HSE06@PBE run on BaSnHf2O6 (P4/mmm, #123) finished: computed bandgap = 4.3 eV
HSEsol run on ilmenite-type cadmium titanate finished: computed bandgap = 4.4 eV; vs measured: CdTiO3 (R-3): band gap 4.03 eV (film, 174.85 nm, UV-Vis transmission)
HSEsol run on GeTiO4 (P21, #4), lattice parameters set to GeSiO4 values finished: computed bandgap = 5.8 eV
PBE+D3(BJ) run on KHg3O2 (Pmma, #51) finished: computed bandgap = 0.0 eV
PBE0@PBE run on octalithium plumbate (R-3, #148), [0001] axis strained uniaxially by -0.8% finished: computed bandgap = 4.8 eV
RPBE run on AgCu5AlSn (R3m, #160) finished: computed bandgap = 0.0 eV
WC run on ordered ZnS0.75Se0.25 (P3m1, #156), at 1.5 GPa finished: computed bandgap = 1.6 eV
GW (G0W0 from PBE) run on ordered LiCl0.5I0.5 (R-3m, #166), biaxially strained by -1.2% in the (10-10) plane finished: computed bandgap = 5.2 eV
PBE+D3(BJ) run on V2Sn2S7Se (P3m1, #156) finished: computed bandgap = 0.0 eV
GGA-PBEsol run on Mg2HgZnS4 (Cm, #8) finished: computed bandgap = 1.2 eV
rev-vdW-DF2 run on chalcopyrite magnesium silicon phosphide finished: computed bandgap = 1.4 eV; vs measured: band gap 2.2 eV
r²SCAN run on Ga2AlAs3 (P3m1, #156) finished: computed bandgap = 1.0 eV
optB86b-vdW run on InGaAsSb (P3m1, #156), lattice parameters set to InGaPSb values finished: computed bandgap = 0.0 eV
vdW-DF-cx run on WNbS3Te (P-6m2, #187), [11-20] axis strained uniaxially by -2.4% finished: computed bandgap = 0.0 eV
HSE run on scandium antimonide (P63/mmc, #194) finished: computed bandgap = 0.0 eV
PW91 run on SiGa (Pm-3m, #221) finished: computed bandgap = 0.0 eV
HSE06@PBE run on Mg7ZnO8 (P2/m), +3% biaxial strain in the (010) plane finished: computed bandgap = 4.9 eV
HSE06@PBE run on alpha-cesium antimony chloride (P321, #150), at 8 GPa finished: computed bandgap = 2.3 eV; vs measured: Cs3Sb2Cl9 (P321) at ambient pressure: optical gap 2.96 eV (powder, diffuse reflectance)
HSE06@PBE run on La2YLuO6 (P3m1), P3m1 order with 40% unlike pairs finished: computed bandgap = 6.0 eV
HSE06@PBE run on rutile-type zirconia, biaxially strained by -1.5% in the (001) plane finished: computed bandgap = 5.6 eV; vs measured: unstrained ZrO2 (phase not stated): band gap 5.8 eV (indirect)
GW (G0W0 from PBEsol) run on SiGe (P3m1) finished: computed bandgap = 0.9 eV; vs measured: Si0.5Ge0.5 (alloy, amorphous): optical gap 1.45 eV (film, hydrogenated a-Si,Ge:H, about 50 at.% Ge, glow discharge, Tauc plot)
LAK run on GaIn2Sb3 (Cc) finished: computed bandgap = 0.4 eV
GGA-PBEsol run on TiSSe, two-dimensional crystal finished: computed bandgap = 0.4 eV
AM05 run on TiHfCN (P4/mmm) finished: computed bandgap = 0.0 eV
GGA-PBEsol run on Na2TaNbO6 (Pmm2), at 6 GPa finished: computed bandgap = 2.0 eV
GW (G0W0 from PBE) run on cubic rubidium sulfide, at 3 GPa finished: computed bandgap = 3.9 eV
HSE03 run on HfTiSe2Te2, two-dimensional crystal finished: computed bandgap = 0.0 eV
r²SCAN run on TaWC2 (C2/m, #12), +3% shear, axes [001] and [010] finished: computed bandgap = 0.0 eV
r²SCAN+D4 run on Ga8P3NAs4 (R3m, #160), biaxially strained by +0.75% in the (0001) plane finished: computed bandgap = 0.0 eV
HSE06@PBE run on BaCaHf2O6 (I-42m, #121), at 3 GPa finished: computed bandgap = 6.0 eV
DFT-LDA run on TiSi3O8 (C2/m, #12), +2.25% biaxial (010) strain at constant perpendicular cell length finished: computed bandgap = 1.6 eV
r²SCAN run on VHfSSe3 (P3m1), no spin finished: computed bandgap = 0.0 eV